First-principles data

With r2SCAN, we obtain for an isolated sheet of WPI (-3% biaxial strain in its plane) (remark: without LO-TO splitting) a top zone-centre optical mode of 301 cm-1.

Calculations on Hg2TeS (space group P-4m2) (on the lattice of Cd2TeS) with BLYP (remark: without LO-TO splitting) yield a top zone-centre optical mode of 191 cm-1.

Calculations on GeZrO4 (space group Cmmm) with r2SCAN (remark: without LO-TO splitting) yield a top zone-centre optical mode of 806 cm-1. Experiment gives GeZrO4 (I41/a) a highest zone-centre phonon of 802 cm⁻¹ (powder, Raman spectroscopy).

With r2SCAN, we obtain for MgZnZr4O10 (space group Amm2, no. 38) (remark: without LO-TO splitting) a top zone-centre optical mode of 718 cm-1.

Calculations on LaTiAl2O6 (space group R32, no. 155) with PET-OMat-S (machine-learned potential) (remark: without LO-TO splitting) yield a top zone-centre optical mode of 741 cm-1.

Calculations on KCu3O2 (space group R-3m, no. 166) with PBEsol (remark: without LO-TO splitting) yield a top zone-centre optical mode of 662 cm-1.

With LDA, we obtain for SnSi7 (space group P-43m) (+1.5% uniaxial strain along [110]) (remark: without LO-TO splitting) a top zone-centre optical mode of 489 cm-1.

With r2SCAN, we obtain for chalcopyrite AgInSe2 (space group I-42d) (remark: without LO-TO splitting) a top zone-centre optical mode of 207 cm-1. Experimentally, AgInSe2 (I-42d) has a highest zone-centre phonon of 219 cm⁻¹ (single crystal, polarised far-infrared reflectivity at room temperature).